When TiW5 intermetallic (space group Cmmm) is calculated with EAM (force field), the volume per atom is 16.1 Å3/atom.

We ran DFT-PBEsol on Hf3NbN4 (space group C2/m) and found that its volume per atom is 11.1 Å3/atom.

When the tantalum palladium sulfide Ta2PdS6 (space group C2/m) is calculated with PBE+D3(BJ), the volume per atom is 18.7 Å3/atom. Experimentally, it has a volume of 19.25 Å³/atom (diffraction).

We ran SevenNet-l3i5 (machine-learned potential) on Al2Ga2InSb2As3 (space group Cm) and found that its volume per atom is 27.3 Å3/atom.